How well do first-principles methods describe β-LuAlB4?

Volume
- calculated, SevenNet-l3i5 (machine-learned potential): 9.874 Å³/atom
- calculated, PBEsol: 9.622 Å³/atom
- calculated, PBE: 9.83 Å³/atom
- calculated, r²SCAN: 9.766 Å³/atom
- calculated, r2SCAN+rVV10: 9.72 Å³/atom
- expt.: 9.88 Å³/atom (298 K, diffraction)